DFT results

tetragonal AgBaGaMg2 [I4mm] by DFT (PBEsol) (remark: doubtful: it relaxed to a cell whose proportions differ from the given one's by over 8%) → volume 25.4 Å³ per atom
hexagonal Rh5W [P-62m] by HISS → calculated band gap 0.00 eV
rhombohedral ordered Si2.5Ge1.5C [R3m], under 2 GPa by DFT-LDA → calculated band gap 0.00 eV
Cs2Li4AsSb [Pmm2] by DFT (PBEsol) (remark: doubtful) → mean electronic relative permittivity 6.624, mean lattice thermal conductivity at 300 K 0.932 W/(m K), mean lattice thermal conductivity at 300 K with a single isotope of each element 0.938 W/(m K), long-wavelength refractive index (mean over directions) 2.574
cubic niobium monoxide [Pm-3m], +1% [111] uniaxial strain by r2SCAN meta-GGA → lattice constant a 4.224 Å, density 7.200 g/cm³, mean distance to the nearest neighbour 2.112 Å, shortest distance from O to its first shell of neighbours 2.112 Å, longest distance from O to its first shell of neighbours 2.112 Å, mean transverse strain -0.296 % [measured: unstrained NbO (Pm-3m): density 7.3 g/cm³ (X-ray); unstrained NbO (vacancy-ordered rocksalt (NbO), Pm-3m): a = 4.21 Å]
rhombohedral BHf2 [R-3m] by PET-OMAD-S (machine-learned potential) (remark: without LO-TO splitting) → top optical phonon 768 cm⁻¹
tetragonal Pd4Te [P-421c] by r2SCAN+SOC → calculated band gap 0.00 eV
monoclinic ordered Mg0.5Cd0.5Te [Pm] by r2SCAN meta-GGA → static permittivity 8.2
tetragonal BaLi2O4Ti [I-42m], uniaxial ε_[001] = +1.5%, ε⊥ = 0 by v2-sregTM → calculated smallest direct gap 4.657 eV
orthorhombic ordered Ga0.2Al0.8N [Immm], under 3 GPa by DFT-LDA → calculated band gap 2.98 eV
rhombohedral Mg2Pb2S5Sn [R3m], +1.2% [0001] uniaxial strain by HISS → calculated band gap 0.83 eV
RuGa2 [Fddd], at 3 GPa by revPBE0 → calculated smallest direct gap 2.168 eV